bixbyite In2O3 (space group Ia-3), +1.2% biaxial strain in the (001) plane by DFT-PBEsol → calculated bandgap 0.95 eV; vs experiment: unstrained In2O3 (Ia-3): band gap 2.61 eV
ZrSn2S3Se3 (space group #156) by GW (G0W0@r²SCAN) → calculated bandgap 1.00 eV
Ti2Ru3IrAl2 (space group #123) by DFT (LDA) → calculated bandgap 0.00 eV
Sc4C2SbP (space group #187) by r²SCAN-L → calculated bandgap 0.00 eV
MgHg4STe4 (space group #119), at 4.5 GPa by HISS+SOC → calculated bandgap 0.81 eV
Mg3CdSe4 (space group R-3m), on the lattice of Mg3ZnSe4 by GW (G0W0@r²SCAN) → calculated bandgap 2.23 eV
Y2CrN (space group #166), +3% biaxial strain in the (0001) plane by DFT-HSE06 → calculated bandgap 0.00 eV
LuNa2GaS4 (space group I-4) by MS-PBEl → calculated bandgap 3.43 eV
ZrNbVW (space group #216), on the lattice of TiNbVW by AM05 → calculated bandgap 0.00 eV
CuInTe2 (space group Cm) by HSEsol → calculated bandgap 0.00 eV; vs experiment: CuInTe2 (I-42d): band gap 1.0 eV
MgTi5 (space group #187), at 15 GPa by HSE03 → calculated bandgap 0.00 eV
BaMgPt2O6 (space group #38) by DD-r²SCANH → calculated bandgap 2.34 eV
ordered Sc0.75In0.25N (space group #139), at 3 GPa by DFT-HSE06 → calculated bandgap 1.59 eV
B5N2P2As (space group I-4m2), -1% uniaxial strain along [001] by r²SCAN50 → calculated bandgap 3.45 eV
Ta3Mo (space group Immm), on the lattice of Zr3Mo by PBEsol+SOC → calculated bandgap 0.00 eV
Pb2SnSSe2 (space group #164), +1% biaxial strain in the (10-10) plane by DFT-r2SCAN → calculated bandgap 0.17 eV